Simulation summary

At the PBEsol level, La3Li2Sn2 (Immm) shows an atomic volume of 28 Å^3/atom.
At the HSE06 level, NiZnC4N4 (P42/mcm) shows an atomic volume of 18 Å^3/atom.
At the optPBE-vdW level, delta′-NbN (P63/mmc) shows an atomic volume of 11 Å^3/atom. Experiment gives it a volume of 10.55 Å³/atom (diffraction).
At the PBEsol level, FeNi9Zn2 (P4/mmm) (-2% biaxial strain in the (001) plane) shows an atomic volume of 11 Å^3/atom.
At the PBEsol level, CaIr2In2 (I4/mmm) ([001] axis strained uniaxially by +2%) shows an atomic volume of 21 Å^3/atom.
According to r2SCAN+rVV10, NbHfPt2S8 (C2/m) has an atomic volume of 20 Å^3/atom.
According to r2SCAN, TaGe (F-43m) has an atomic volume of 25 Å^3/atom.
At the SevenNet-0 (machine-learned potential) level, MgHfPd2 (Fm-3m) shows an atomic volume of 17 Å^3/atom.
According to rVV10, Ta2Pd (I4/mcm) has an atomic volume of 18 Å^3/atom.
At the PBE+U level, Ag2FeV3O10 (Pm) shows an atomic volume of 14 Å^3/atom.
According to r2SCAN, RbCaRhF6 (F-43m) has an atomic volume of 14 Å^3/atom.
At the r2SCAN level, LaAuS2 (Pnnm) shows an atomic volume of 26 Å^3/atom.
At the HSE06 level, Cd3InTa2Pd18 (I4mm) shows an atomic volume of 16 Å^3/atom.
At the vdW-DF-cx level, Ni ([111] axis strained uniaxially by -1.5%) shows an atomic volume of 10 Å^3/atom. When unstrained Ni (Fm-3m) is measured, the volume is 10.94 Å³/atom (293 K, diffraction).
At the r2SCAN level, DyCuPb (P42/mmc) shows an atomic volume of 26 Å^3/atom.
According to PET-MAD-S 1.6 (machine-learned potential), PtCu3 (P4/nmm) (+1.2% isotropic strain within the (001) plane) has an atomic volume of 13 Å^3/atom.
According to PET-OMat-S (machine-learned potential), Ta6NbWC4N4 (Fmm2) ([010] axis strained uniaxially by +2%) has an atomic volume of 11 Å^3/atom.
According to PET-OMAD-S (machine-learned potential), Hg3AsCl3 (Pm) has an atomic volume of 30 Å^3/atom.
At the r2SCAN level, Ti3WC2N2 (R-3m) shows an atomic volume of 10 Å^3/atom.
According to LDA, CTe2 (P42/mnm) (P = 1 GPa) has an atomic volume of 28 Å^3/atom.
According to PET-MAD-S 1.6 (machine-learned potential), Sc2AuGa3 (P3m1) has an atomic volume of 18 Å^3/atom.
According to PBEsol, Ti2Pt3Ni3 (Pmmm) ([010] axis strained uniaxially by -1%) has an atomic volume of 13 Å^3/atom.
According to PET-MAD-S 1.6 (machine-learned potential), Nb11W (Immm) has an atomic volume of 18 Å^3/atom.
According to PET-MAD-S 1.6 (machine-learned potential), In2Ga3N2Sb3 (R3m) has an atomic volume of 23 Å^3/atom.
According to PBEsol, YMnFeGe2 (I-4m2) (+0.75% isotropic strain within the (001) plane) has an atomic volume of 16 Å^3/atom.
At the rMS-RPBEl level, SrAg4Zn (P-6m2) (+2% isotropic strain within the (0001) plane) shows an atomic volume of 22 Å^3/atom.
According to rev-vdW-DF2, SnSi4C3Ge2 (Imm2) (+0.5% biaxial strain in the (100) plane) has an atomic volume of 16 Å^3/atom.
According to r2SCAN, Ir3PbB (R-3m) has an atomic volume of 15 Å^3/atom.
According to PBEsol, Zr7TaSi8 (Cm) has an atomic volume of 17 Å^3/atom.
According to EAM (force field), Ta3WAl12 (Immm) has an atomic volume of 17 Å^3/atom.
According to r2SCAN+rVV10+SOC, C9Fe3O9Te2 (P-1) (at 1 GPa) has an atomic volume of 15 Å^3/atom. As measured, C9Fe3O9Te2 (P-1) at ambient pressure has a volume of 17.23 Å³/atom (diffraction).
According to EAM (force field), Fe5PtPd3Ni (P4mm) (-1% isotropic strain within the (100) plane) has an atomic volume of 13 Å^3/atom.